1. C3H8ClNO4 in P21/c, at 2 GPa: r²SCAN+D3(BJ)-ATM cell volume per atom 8.2 A^3/atom; vs observed: C3H8ClNO4 (P21/c) at ambient pressure: volume 9.71 Å³/atom (293 K, diffraction)
2. SrGe2P2 in R-3m, -1.5% uniaxial strain along [0001]: r²SCAN+rVV10 cell volume per atom 21.6 A^3/atom
3. Au2CuIn in Pmmn, No. 59: PBEsol cell volume per atom 16.6 A^3/atom
4. ZrTiSe3Te in Cm, at 1.5 GPa: rev-vdW-DF2 cell volume per atom 23.6 A^3/atom
5. V4Cr in R-3m, No. 166, uniaxial [0001] strain of -1%: PBEsol cell volume per atom 12.6 A^3/atom
6. La2Co2PbGe3Si2 in C2, No. 5: PBEsol cell volume per atom 18.7 A^3/atom
7. MnPd3Au4 in Immm, No. 71: PBEsol cell volume per atom 15.6 A^3/atom
8. Bi3Se4 in R-3m, No. 166, -2% (0001) biaxial strain: GFN1-xTB (tight binding) (remark: doubtful: it relaxed to a cell whose proportions differ from the given one's by over 8%) cell volume per atom 25.6 A^3/atom; vs observed: unstrained Bi3Se4 (R-3m): volume 29.67 Å³/atom (diffraction)